Calculated properties

Crystal, Symmetry, Case, Theory, Result, experiment
MnFeCoPd, P4mm, -, GGA-PBEsol, lattice constant a 2.726 Å; lattice constant c 6.492 Å; density 9.502 g/cm³; mean distance to the nearest neighbour 2.453 Å, -
YNbO₄, P2/c, -0.75% (010) biaxial strain, GGA-PBE, lattice constant a 5.097 Å; lattice constant b 5.531 Å; lattice constant c 5.302 Å; density 5.492 g/cm³; mean distance to the nearest neighbour 1.974 Å; shortest distance from O to its first shell of neighbours 1.865 Å, "unstrained YNbO4 (β-fergusonite, C2/c): density = 5.57 g/cm³ (calculated from cell)"
Nb2CuAl, Pmmm, +1% biaxial strain in the (001) plane, r2SCAN meta-GGA, lattice constant a 2.859 Å; lattice constant b 4.058 Å; lattice constant c 5.488 Å; density 7.207 g/cm³; mean distance to the nearest neighbour 2.727 Å; shortest distance from Al to its first shell of neighbours 2.744 Å, -
LiZr₄N₄Cl₄, R3̄m, +0.75% (0001) biaxial strain, PBE+D3(BJ), lattice constant a 3.664 Å; lattice constant c 55.85 Å; density 4.370 g/cm³; mean distance to the nearest neighbour 2.302 Å; shortest distance from Zr to its first shell of neighbours 2.058 Å; longest distance from Zr to its first shell of neighbours 2.216 Å, -
ordered Sn₀.₅Ge₀.₅Te, R3̄m, -, GGA-PBEsol, lattice constant a 4.306 Å; lattice constant c 21.19 Å; density 6.538 g/cm³; mean distance to the nearest neighbour 3.013 Å; shortest distance from Sn to its first shell of neighbours 3.128 Å; longest distance from Sn to its first shell of neighbours 3.128 Å, -
W2AlN, P63/mmc, -3% biaxial strain in the (11-20) plane, GGA-PBE, lattice constant a 2.799 Å; lattice constant c 14.44 Å; density 13.43 g/cm³; mean distance to the nearest neighbour 2.298 Å; shortest distance from Al to its first shell of neighbours 2.713 Å; longest distance from Al to its first shell of neighbours 2.938 Å, -
In3Ga2P5, R3m, -0.75% uniaxial strain along [11-20], GGA-PBEsol, lattice constant a 4.030 Å; lattice constant c 49.65 Å; density 4.579 g/cm³; mean distance to the nearest neighbour 2.435 Å; shortest distance from P to its first shell of neighbours 2.349 Å; longest distance from P to its first shell of neighbours 2.545 Å, -
MnVCrO₄, C2/c, -, PBE+U, lattice constant a 8.617 Å; lattice constant b 8.664 Å; lattice constant c 6.088 Å; β of the conventional cell 134.8 °, -
In4P3As, Cm, -, GGA-PBEsol, lattice constant a 13.90 Å; lattice constant b 4.193 Å; lattice constant c 7.261 Å; density 4.996 g/cm³; mean distance to the nearest neighbour 2.553 Å; β of the conventional cell 100.0 °, -
PdAg₄Cd₂Zn, R3̄m, -, GGA-PBE, lattice constant a 4.638 Å; lattice constant c 22.99 Å; density 9.633 g/cm³; mean distance to the nearest neighbour 2.806 Å, -
NaTl₂CoF₆, P1̄, -, PBE+U, lattice constant a 6.061 Å; lattice constant b 6.069 Å; lattice constant c 10.46 Å, -
ordered AlP₀.₅Sb₀.₅, R3m, at a pressure of 2 GPa, GGA-PBEsol, lattice constant a 4.065 Å; lattice constant c 20.07 Å; density 3.586 g/cm³; mean distance to the nearest neighbour 2.428 Å; mean distance from the Al site to its 4 nearest neighbours 2.501 Å, -
ordered In₀.₅Ga₀.₅P, P3m1, -0.8% (0001) biaxial strain, GGA-PBE, lattice constant a 4.009 Å; lattice constant c 6.700 Å; density 4.389 g/cm³; mean distance to the nearest neighbour 2.430 Å; shortest distance from P to its first shell of neighbours 2.385 Å; longest distance from P to its first shell of neighbours 2.577 Å, -
V2Al, P42/mnm, -, GGA-PBE, lattice constant a 9.393 Å; lattice constant c 4.755 Å; density 5.101 g/cm³; mean distance to the nearest neighbour 2.478 Å; shortest distance from Al to its first shell of neighbours 2.568 Å; longest distance from Al to its first shell of neighbours 2.848 Å, -
Ga₅AlP₅As, Cm, -, DFT-LDA, lattice constant a 12.95 Å; lattice constant b 3.832 Å; lattice constant c 10.90 Å; density 4.133 g/cm³; mean distance to the nearest neighbour 2.297 Å; β of the conventional cell 116.0 °, -
TiNbAlC, P3̄m1, -, GGA-PBEsol, lattice constant a 3.065 Å; lattice constant c 13.78 Å; density 5.325 g/cm³; mean distance to the nearest neighbour 2.315 Å, -
SnGeO2, P4/nmm, +1.5% biaxial strain in the (001) plane, rev-vdW-DF2, lattice constant a 3.785 Å; lattice constant c 9.143 Å; density 5.662 g/cm³; mean distance to the nearest neighbour 2.179 Å; shortest distance from O to its first shell of neighbours 2.126 Å; longest distance from O to its first shell of neighbours 2.233 Å, -
Er₂CoAl₃, P6₃/mmc, -, GGA-PBE, lattice constant a 5.472 Å; lattice constant c 8.518 Å, -
14H-SiC, P3m1, -, GGA-PBE, lattice constant a 3.100 Å; lattice constant c 35.49 Å; density 3.156 g/cm³; mean distance to the nearest neighbour 1.898 Å; shortest distance from Si to another atom 1.897 Å, "a = 3.08, c = 35.277 Å (diffraction); SiC (6H, P63mc): density = 3.21 g/cm³"
C15b Laves phase MgCu₄Sn, -, -, GGA-PBE, lattice constant a 7.095 Å; density 7.386 g/cm³; mean distance to the nearest neighbour 2.646 Å, a = 7.042 Å
Ba₃TaTi₂O₉, P4/mmm, -, r2SCAN meta-GGA, lattice constant a 4.033 Å; lattice constant c 12.16 Å; density 6.986 g/cm³; mean distance to the nearest neighbour 2.156 Å; shortest distance from Ba to its first shell of neighbours 2.765 Å; longest distance from Ba to its first shell of neighbours 2.962 Å, -
Si4Ge3Sn, Pm, +1.5% biaxial strain in the (100) plane, GGA-PBE, lattice constant a 6.602 Å; lattice constant b 4.075 Å; lattice constant c 7.087 Å; density 3.910 g/cm³; mean distance to the nearest neighbour 2.452 Å; shortest distance from Sn to its first shell of neighbours 2.604 Å, -
PtIr2Al6, Pmmm, -0.5% biaxial strain in the (001) plane, GGA-PBEsol, lattice constant a 2.791 Å; lattice constant b 4.244 Å; lattice constant c 12.86 Å; density 8.085 g/cm³; mean distance to the nearest neighbour 2.540 Å; shortest distance from Pt to its first shell of neighbours 2.540 Å, -
ordered Ge₀.₂₅Si₀.₇₅, R3m, -, GGA-PBEsol, lattice constant a 3.880 Å; lattice constant c 19.00 Å; density 3.155 g/cm³; mean distance to the nearest neighbour 2.363 Å, -
ZrNF, F4̄3m, -, GGA-PBEsol, lattice constant a 5.153 Å; density 6.029 g/cm³; mean distance to the nearest neighbour 2.231 Å; shortest distance from F to its first shell of neighbours 2.231 Å; longest distance from F to its first shell of neighbours 2.231 Å, -
MoRe, P3m1, at a pressure of 4 GPa, GGA-PBE, lattice constant a 2.765 Å; lattice constant c 9.214 Å; density 15.36 g/cm³; mean distance to the nearest neighbour 2.734 Å; shortest distance from Mo to its first shell of neighbours 2.765 Å; longest distance from Mo to its first shell of neighbours 2.885 Å, -
GaAlAsSb, R3m, at a pressure of 1 GPa, GGA-PBE, lattice constant a 4.199 Å; lattice constant c 20.64 Å; density 4.638 g/cm³; mean distance to the nearest neighbour 2.533 Å; shortest distance from Al to its first shell of neighbours 2.534 Å; longest distance from Al to its first shell of neighbours 2.675 Å, -
CaCO₃, Pnma, uniaxially strained by -1% along [001], GGA-PBE, lattice constant a 6.697 Å; lattice constant b 8.546 Å; lattice constant c 4.497 Å; density 2.583 g/cm³; mean distance to the nearest neighbour 1.514 Å; shortest distance from Ca to its first shell of neighbours 2.382 Å, "CaCO3 (Pnma): a = 5.742, b = 4.961, c = 7.97 Å (diffraction, on the paper's own axes); unstrained CaCO3 (aragonite, Pnma): density = 2.93 g/cm³ (specific gravity)"
Sb₂Se₂Te, -, nanosheet, r2SCAN meta-GGA, lattice constant a 4.118 Å; mean distance to the nearest neighbour 2.879 Å; height between the outermost atoms 7.144 Å; shortest distance from Se to its first shell of neighbours 2.811 Å; longest distance from Se to its first shell of neighbours 2.811 Å, -
Fe₇CoPdNi₅, P4mm, -1% (001) biaxial strain, GGA-PBEsol, lattice constant a 2.489 Å; lattice constant c 24.94 Å; density 9.132 g/cm³; mean distance to the nearest neighbour 2.477 Å; shortest distance from Co to its first shell of neighbours 2.464 Å; longest distance from Co to its first shell of neighbours 2.489 Å, -
GeBiSbS₄, -, nanosheet, DFT-LDA, lattice constant a 3.823 Å; mean distance to the nearest neighbour 2.642 Å; height between the outermost atoms 9.811 Å; shortest distance from S to its first shell of neighbours 2.478 Å; longest distance from S to its first shell of neighbours 2.956 Å, -
EuSb₂Nb₂O₉, Cmc2₁, -, PBE+U, lattice constant a 25.07 Å; lattice constant b 5.643 Å; lattice constant c 5.815 Å, -